Calculated properties

| Crystal | Symmetry | expt. | Theory | Result |
|---|---|---|---|---|
| Fe-Co compound FeCo3 | Imma | - | r2SCAN | net magnetization 2.23 T; Fermi-level spin polarization -59 % |
| GaTe (gallium telluride) | R-3m | GaTe (C2/m): bulk modulus 36.1 GPa (high-pressure diffraction) | r2SCAN+rVV10 | compression modulus 26 GPa |
| tolovkite (IrSbS) | P213 | - | r2SCAN+SOC | spin splitting of the valence band 240 meV; magnitude of the conduction-band spin splitting 71 meV |
| Ta-V-Ir compound Ta3VIr4 | P2/m | - | r2SCAN | electronic DOS at the Fermi energy 0.62 per eV per atom |
| NaInSnSe4 (sodium indium tin selenide) | I-4 | - | r2SCAN+rVV10 | energy offset between the first and second valence bands 0.18 eV |
| LaCoRu2B2 (lanthanum cobalt ruthenium boride) | Cmmm | - | r2SCAN | largest local spin moment inside an integration sphere 0.71 μ_B |
| Cs3PuBr6 (cesium plutonium bromide) | P21/c | - | r2SCAN+U | NN Pu–Br separation 2.87 Å; NN Cs–Br separation 3.53 Å |
| Nb-Rh-Pd compound Nb5Rh4Pd | P4/mmm | - | r2SCAN | elastic stiffness C11 379 GPa; elastic stiffness C12 126 GPa; elastic stiffness C13 167 GPa; elastic stiffness C33 380 GPa; elastic stiffness C44 109 GPa; elastic stiffness C66 25.5 GPa |
| Li2GaAlO4 (lithium gallium aluminum oxide) | Pmn21 | - | r2SCAN | electron effective mass m* 0.44 mₑ |
| Sr3PbTe4 (strontium lead telluride) | P4/mmm | - | r2SCAN+rVV10 | electron effective mass in the ab plane 0.15 mₑ; electron m* (∥ c) 4.3 mₑ |
| KPb2OsO6 | P21/c | - | r2SCAN | n(Os 5d) per atom summed over filled states 4.9; E_F-referenced center of mass of the occupied Os 5d partial DOS -5.84 eV; n(O 2p) per atom summed over filled states 4.8; E_F-referenced center of mass of the occupied O 2p partial DOS -3.74 eV |
| V-Ru compound V3Ru | Cmcm | - | r2SCAN | interband part of Im ε(ω) at a photon energy of 3 eV 29; interband part of Im ε(ω) at a photon energy of 5 eV 11 |
| Ti2Mn2Ir2GaAl | C222 | - | r2SCAN | mean Mn spin moment together with the spin it induces in its surroundings 3.99 μ_B |
| V-Co-Pd compound VCoPd6 | P4/mmm | - | r2SCAN | Drude plasma energy ħΩ_p 3.65 eV; Fermi velocity v_F (rms) 2.73 ×10⁵ m/s; ρ_0λ product 11.2 ×10⁻¹⁶ Ω m²; lowest plasma frequency ω_p 2.92 eV; maximum plasma frequency 3.97 eV; electrical resistivity times electron mean free path (ρ·λ) for transport along the best axis 9.69 ×10⁻¹⁶ Ω m² |
| CsYCoS3 (cesium yttrium cobalt sulfide) | Cmcm | - | r2SCAN | antiferromagnetic ordering temperature 61 K; mean-field estimate of the ordering temperature 149 K; Θ_CW -166 K; bandwidth of spin-wave excitations 30 meV; maximum magnon velocity v_max 18 km/s; slowest magnon speed 1.1 km/s |
| Bi2Se3 (bismuth selenide) | C2/m | Bi2Se3 (R-3m): bulk modulus 32.9 GPa (powder, equation-of-state fit) | r2SCAN+rVV10 | bandgap pressure coefficient α_P -90.5 meV/GPa; calculated dE_g/d ln V 2.07 eV; calculated volume deformation potential of the minimum direct band gap 1.86 eV; incompressibility K 22.9 GPa |
| PaTe3 (protactinium telluride) | P21/m | - | r2SCAN+rVV10 | E_F-referenced center of mass of the occupied Te 5p partial DOS -2.68 eV |
| Ba2CdBr6 | P21/c | - | r2SCAN+rVV10 | NN Cd–Br separation 2.71 Å; NN Ba–Br separation 3.25 Å |
| Zr-Ir-Ga compound Zr4Ir7Ga6 | Im-3m | - | r2SCAN | interband part of Im ε(ω) at a photon energy of 0.5 eV 33; interband part of Im ε(ω) at a photon energy of 0.75 eV 25; interband part of Im ε(ω) at a photon energy of 1 eV 22; interband part of Im ε(ω) at a photon energy of 1.25 eV 19; interband part of Im ε(ω) at a photon energy of 1.5 eV 15; interband part of Im ε(ω) at a photon energy of 2 eV 29 |
| La2Cd2SbPO2 | P4mm | - | r2SCAN | ΔE_hull 14 meV per atom; crystal binding energy relative to isolated atoms 4.64 eV/atom; ρ_calc 6.63 g cm⁻³; DFT+SOC formation energy -1.944 eV/atom |
| C10H8F2O2 | P1 | - | HSE06 | calculated smallest direct gap 4.74 eV; calculated band gap with SOC 4.61 eV |
| Au-Cu-In compound Au2CuIn | Pmmn | - | r2SCAN | elastic stiffness C44 16.5 GPa; elastic stiffness C55 20.4 GPa; elastic stiffness C66 35.2 GPa |
| PrCd | Pm-3m | - | r2SCAN | ħω_p (intraband, unscreened) 4.04 eV; energy of the lowest plasmon mode 8.66 eV; Q_LSP (−ε′/ε″) at 633 nm 0.15; solar absorptance α_s (opaque) 44 %; T_vis of a 10 nm film 28 %; average imaginary part of the interband relative permittivity (800–2500 nm) 27 |
| NaSr2NpTe4 | P2/m | - | HSE06 | calculated energy gap 1.55 eV |